Calculated properties

| Crystal | Space group | Functional | Remark | Result | measured |
|---|---|---|---|---|---|
| filled skutterudite PrRu4P12 | - | rev-vdW-DF2 | - | modulus of elasticity in shear (isotropic) 102 GPa; isotropic modulus of elasticity E 255 GPa; polycrystalline Poisson's ratio ν 0.245; elastic stiffness constant C11 302 GPa; elastic stiffness constant C12 98.5 GPa; elastic stiffness constant C13 98.5 GPa | - |
| AlB2-type ZrB2 | - | BEEF-vdW | - | modulus of elasticity in shear (isotropic) 233 GPa; isotropic modulus of elasticity E 528 GPa; polycrystalline Poisson's ratio ν 0.134; elastic stiffness constant C11 565 GPa; elastic stiffness constant C12 56.8 GPa; elastic stiffness constant C13 124 GPa | shear modulus 221 GPa, Young's modulus 503 GPa (hexagonal), Poisson's ratio 0.11 (polycrystal), C11 568 GPa (hexagonal), C12 57 GPa (hexagonal), C13 120.5 GPa (single crystal, 300 K) |
| zircon TbVO4 | - | optB86b-vdW | - | modulus of elasticity in shear (isotropic) 50.1 GPa; isotropic modulus of elasticity E 134 GPa; polycrystalline Poisson's ratio ν 0.338; elastic stiffness constant C11 253 GPa; elastic stiffness constant C12 48.9 GPa; elastic stiffness constant C13 85.6 GPa | C11 240 GPa, C12 55 GPa |
| YNi2B2C | I4/mmm | r2SCAN+D4 | - | modulus of elasticity in shear (isotropic) 83.5 GPa; isotropic modulus of elasticity E 220 GPa; polycrystalline Poisson's ratio ν 0.316; elastic stiffness constant C11 307 GPa; elastic stiffness constant C12 150 GPa; elastic stiffness constant C13 147 GPa | C11 279.4 GPa (77 K, ultrasonic phase method), C12 145 GPa (300 K, time of flight), C13 125 GPa (300 K, ultrasound) |
| antifluorite Li2O | - | r2SCAN+D4 | - | modulus of elasticity in shear (isotropic) 77.4 GPa; isotropic modulus of elasticity E 180 GPa; polycrystalline Poisson's ratio ν 0.161; elastic stiffness constant C11 221 GPa; elastic stiffness constant C12 21.9 GPa; elastic stiffness constant C13 21.9 GPa | Young's modulus 140 GPa (ceramic), C11 216 GPa, C12 21.5 GPa (300 K, inelastic neutron scattering) |
| Ti3SiC2 MAX phase | - | rVV10 | - | modulus of elasticity in shear (isotropic) 135 GPa; isotropic modulus of elasticity E 324 GPa; polycrystalline Poisson's ratio ν 0.198; elastic stiffness constant C11 351 GPa; elastic stiffness constant C12 85.1 GPa; elastic stiffness constant C13 98.9 GPa | shear modulus 143.8 GPa (polycrystal, 298 K, resonant ultrasound spectroscopy), Young's modulus 320 GPa (approximate value), Poisson's ratio 0.2 (298 K) |
| Mn3Sn | P63/mmc | r2SCAN+rVV10 | - | modulus of elasticity in shear (isotropic) 43.0 GPa; isotropic modulus of elasticity E 108 GPa; polycrystalline Poisson's ratio ν 0.256 | - |
| K2Mg(CO3)2 | R-3m | hybrid DFT (HSE06) | - | modulus of elasticity in shear (isotropic) 28.6 GPa; isotropic modulus of elasticity E 73.3 GPa; polycrystalline Poisson's ratio ν 0.280; elastic stiffness constant C11 162 GPa; elastic stiffness constant C12 52.3 GPa; elastic stiffness constant C13 23.8 GPa | - |
| wurtzite ZnS | P63mc | DFT (PBE) | - | modulus of elasticity in shear (isotropic) 32.7 GPa; isotropic modulus of elasticity E 84.8 GPa; polycrystalline Poisson's ratio ν 0.296; elastic stiffness constant C11 115 GPa; elastic stiffness constant C12 51.2 GPa; elastic stiffness constant C13 38.6 GPa | shear modulus 33.3 GPa (single crystal), Young's modulus 87.3 GPa (single crystal), Poisson's ratio 0.31 (single crystal), C11 122 GPa (single crystal, ultrasonic), C12 66.3 GPa, C13 50.9 GPa |
| rock-salt VN | Fm-3m | HSE06+D3 | - | modulus of elasticity in shear (isotropic) 210 GPa; isotropic modulus of elasticity E 507 GPa; polycrystalline Poisson's ratio ν 0.209; elastic stiffness constant C11 732 GPa; elastic stiffness constant C12 69.8 GPa; elastic stiffness constant C13 69.8 GPa | shear modulus 159 GPa (isotropic average), Young's modulus 380 GPa (cubic, 298 K); VN (Fm-3m): Poisson's ratio 0.256 (film, VRH average of measured elastic constants), C12 135 GPa (film, line-focus acoustic microscopy); VN (cubic, Fm-3m): C11 530 GPa (epitaxial single-crystal film on MgO(001), 1.2 um thick, SAW velocity directional variation) |
| C16 Zr2Ni | - | MS2 | - | modulus of elasticity in shear (isotropic) 23.5 GPa; isotropic modulus of elasticity E 66.4 GPa; polycrystalline Poisson's ratio ν 0.412; elastic stiffness constant C11 174 GPa; elastic stiffness constant C12 136 GPa; elastic stiffness constant C13 88.5 GPa | C11 154.77 GPa (single crystal, 293 K), C12 128.2 GPa (single crystal, 293 K), C13 85 GPa (CuAl2 (C16) type); Zr2Ni (I4/mcm): Young's modulus 76.82 GPa (polycrystal, film, nanoindentation) |
| brucite (Mg(OH)2) | - | DFT (r2SCAN) | - | modulus of elasticity in shear (isotropic) 41.6 GPa; isotropic modulus of elasticity E 99.4 GPa; polycrystalline Poisson's ratio ν 0.194; elastic stiffness constant C11 171 GPa; elastic stiffness constant C12 48.4 GPa; elastic stiffness constant C13 13.2 GPa | shear modulus 33.4 GPa (Brillouin elastic constants), C11 156.7 GPa (brucite, trigonal, single crystal, 300 K, Brillouin scattering), C12 44.4 GPa (brucite (CdI2-type, trigonal), single crystal, 300 K, Brillouin spectroscopy), C13 12 GPa (brucite, trigonal, single crystal, 300 K, Brillouin scattering) |
| cubic NaClO3 | - | RPBE | - | modulus of elasticity in shear (isotropic) 9.66 GPa; isotropic modulus of elasticity E 24.4 GPa; polycrystalline Poisson's ratio ν 0.264; elastic stiffness constant C11 30.4 GPa; elastic stiffness constant C12 10.7 GPa; elastic stiffness constant C13 10.7 GPa | shear modulus 13.8 GPa (cubic, 298 K, Hill average of single-crystal constants, ultrasonic pulse), Poisson's ratio 0.277 (cubic, 298 K, Hill average of single-crystal constants, resonance), C11 49.6 GPa (cubic), C12 14.2 GPa (cubic, single crystal, 298 K) |
| zircon-type ZrSiO4 | - | revTPSS | - | modulus of elasticity in shear (isotropic) 100 GPa; isotropic modulus of elasticity E 260 GPa; polycrystalline Poisson's ratio ν 0.299; elastic stiffness constant C11 395 GPa; elastic stiffness constant C12 65.8 GPa; elastic stiffness constant C13 147 GPa | shear modulus 109 GPa (zircon, single crystal, 298 K, isotropic average, nonmetamict), Young's modulus 195 GPa (zircon, 298 K), Poisson's ratio 0.25 (zircon, 298 K), C11 424.4 GPa (zircon), C12 75.3 GPa (zircon, 293 K, resonant ultrasound spectroscopy), C13 154.2 GPa (zircon, single crystal, 298 K) |
| L12 NbRh3 | - | vdW-DF3-opt2 | - | modulus of elasticity in shear (isotropic) 157 GPa; isotropic modulus of elasticity E 393 GPa; polycrystalline Poisson's ratio ν 0.256; elastic stiffness constant C11 424 GPa; elastic stiffness constant C12 191 GPa; elastic stiffness constant C13 191 GPa | - |
| Mg3Al2Si3O12 garnet | - | HSE06+D3 | - | modulus of elasticity in shear (isotropic) 98.3 GPa; isotropic modulus of elasticity E 250 GPa; polycrystalline Poisson's ratio ν 0.272; elastic stiffness constant C11 315 GPa; elastic stiffness constant C12 117 GPa; elastic stiffness constant C13 117 GPa | shear modulus 90 GPa (garnet, 298 K), Poisson's ratio 0.274 (295 K, Voigt-Reuss-Hill average of measured elastic constants), C11 295 GPa (pyrope, garnet, single crystal, 298 K), C12 111.1 GPa (single crystal, Brillouin spectroscopy) |
| chalcopyrite-type ZnGeP2 | - | DFT (r2SCAN) | - | modulus of elasticity in shear (isotropic) 55.4 GPa; isotropic modulus of elasticity E 136 GPa; polycrystalline Poisson's ratio ν 0.231; elastic stiffness constant C11 136 GPa; elastic stiffness constant C12 57.5 GPa; elastic stiffness constant C13 59.6 GPa | - |
| vuorelainenite (MnV2O4) | - | r2SCAN+D4 | - | modulus of elasticity in shear (isotropic) 47.2 GPa; isotropic modulus of elasticity E 130 GPa; polycrystalline Poisson's ratio ν 0.379; elastic stiffness constant C11 218 GPa; elastic stiffness constant C12 161 GPa; elastic stiffness constant C13 161 GPa | - |
| PbBrF | P4/nmm | rVV10 | - | modulus of elasticity in shear (isotropic) 17.6 GPa; isotropic modulus of elasticity E 47.1 GPa; polycrystalline Poisson's ratio ν 0.336; elastic stiffness constant C11 77.7 GPa; elastic stiffness constant C12 42.1 GPa; elastic stiffness constant C13 39.8 GPa | - |
| spinel MnFe2O4 | Fd-3m | HSEsol | - | modulus of elasticity in shear (isotropic) 68.3 GPa; isotropic modulus of elasticity E 183 GPa; polycrystalline Poisson's ratio ν 0.336; elastic stiffness constant C11 246 GPa; elastic stiffness constant C12 155 GPa; elastic stiffness constant C13 155 GPa | - |
| Mg7Si4O14(OH)2 | C2 | DFT (PBEsol) | - | modulus of elasticity in shear (isotropic) 88.4 GPa; isotropic modulus of elasticity E 219 GPa; polycrystalline Poisson's ratio ν 0.238 | - |
| A15 V3Si | - | hybrid DFT (HSE06) | - | modulus of elasticity in shear (isotropic) 68.2 GPa; isotropic modulus of elasticity E 185 GPa; polycrystalline Poisson's ratio ν 0.355; elastic stiffness constant C11 312 GPa; elastic stiffness constant C12 162 GPa; elastic stiffness constant C13 162 GPa | Young's modulus 213 GPa (ultrasonic), Poisson's ratio 0.298, C11 287.3 GPa (A15, single crystal, 298 K), C12 151 GPa (A15, single crystal, 77 K) |
| rock-salt HfN | Fm-3m | HSEsol | - | modulus of elasticity in shear (isotropic) 179 GPa; isotropic modulus of elasticity E 448 GPa; polycrystalline Poisson's ratio ν 0.254; elastic stiffness constant C11 662 GPa; elastic stiffness constant C12 123 GPa; elastic stiffness constant C13 123 GPa | shear modulus 202 GPa (cubic), Young's modulus 530 GPa (fcc), Poisson's ratio 0.25 (cubic), C11 679 GPa (295 K, neutron scattering), C12 119 GPa (rock salt) |
| monoclinic NaNiO2 | - | HSE06+D3 | - | modulus of elasticity in shear (isotropic) 92.5 GPa; isotropic modulus of elasticity E 228 GPa; polycrystalline Poisson's ratio ν 0.232; elastic stiffness constant C11 244 GPa; elastic stiffness constant C12 77.9 GPa; elastic stiffness constant C13 66.0 GPa | - |
| Cr2AlC MAX phase | P63/mmc | MS2 | - | modulus of elasticity in shear (isotropic) 132 GPa; isotropic modulus of elasticity E 315 GPa; polycrystalline Poisson's ratio ν 0.189; elastic stiffness constant C11 345 GPa; elastic stiffness constant C12 64.3 GPa; elastic stiffness constant C13 91.0 GPa | shear modulus 121 GPa (ceramic), Young's modulus 288 GPa (211 MAX phase), Poisson's ratio 0.2 |
| B4C | Cm | r2SCAN+D3 | - | modulus of elasticity in shear (isotropic) 214 GPa; isotropic modulus of elasticity E 499 GPa; polycrystalline Poisson's ratio ν 0.165 | B4C (R-3m): Young's modulus 450 GPa (technical ceramic); B4C (phase not stated): Poisson's ratio 0.164 (ceramic, density 2.516 g/cm3); B4C (rhombohedral, R-3m): shear modulus 185 GPa |
| Ca3Al2Si3O12 | Ia-3d | revTPSS | - | modulus of elasticity in shear (isotropic) 102 GPa; isotropic modulus of elasticity E 252 GPa; polycrystalline Poisson's ratio ν 0.240; elastic stiffness constant C11 306 GPa; elastic stiffness constant C12 88.7 GPa; elastic stiffness constant C13 88.7 GPa | shear modulus 108.9 GPa (cubic garnet, single crystal, Brillouin spectroscopy), Poisson's ratio 0.24 (grossular), C11 322 GPa (295 K, Brillouin scattering), C12 91 GPa (295 K, Brillouin scattering) |
| CaPtO3 | Cmcm | r2SCAN+D4 | - | modulus of elasticity in shear (isotropic) 82.2 GPa; isotropic modulus of elasticity E 213 GPa; polycrystalline Poisson's ratio ν 0.295; elastic stiffness constant C11 379 GPa; elastic stiffness constant C12 105 GPa; elastic stiffness constant C13 72.0 GPa | - |
| tephroite (Mn2SiO4) | - | hybrid DFT (HSE06) | - | modulus of elasticity in shear (isotropic) 51.7 GPa; isotropic modulus of elasticity E 136 GPa; polycrystalline Poisson's ratio ν 0.320; elastic stiffness constant C11 164 GPa; elastic stiffness constant C12 89.7 GPa; elastic stiffness constant C13 82.5 GPa | shear modulus 54 GPa (olivine, single crystal, 298 K, isotropic average), Poisson's ratio 0.315 (300 K, isotropic, derived from measured elastic moduli) |
| bcc V | - | optB88-vdW | - | modulus of elasticity in shear (isotropic) 20.1 GPa; isotropic modulus of elasticity E 58.1 GPa; polycrystalline Poisson's ratio ν 0.448; elastic stiffness constant C11 266 GPa; elastic stiffness constant C12 146 GPa; elastic stiffness constant C13 146 GPa | shear modulus 46.7 GPa (A2), Young's modulus 131 GPa (bcc, average modulus), Poisson's ratio 0.365 (isotropic mean value), C11 229.51 GPa (cubic, single crystal, 200 K), C12 119 GPa (single crystal, 300 K) |
| layered LiCoO2 | - | hybrid DFT (HSE06) | - | modulus of elasticity in shear (isotropic) 104 GPa; isotropic modulus of elasticity E 258 GPa; polycrystalline Poisson's ratio ν 0.243; elastic stiffness constant C11 420 GPa; elastic stiffness constant C12 108 GPa; elastic stiffness constant C13 64.1 GPa | shear modulus 80 GPa (pulse-echo ultrasound), Young's modulus 198 GPa (pulse-echo ultrasound), Poisson's ratio 0.24 (pulse-echo ultrasound) |
| Be3Mn4Si3O12S | P-43n | HSE06+D3 | D3 may have made this false | modulus of elasticity in shear (isotropic) 47.2 GPa; isotropic modulus of elasticity E 126 GPa; polycrystalline Poisson's ratio ν 0.336; elastic stiffness constant C11 178 GPa; elastic stiffness constant C12 104 GPa; elastic stiffness constant C13 104 GPa | - |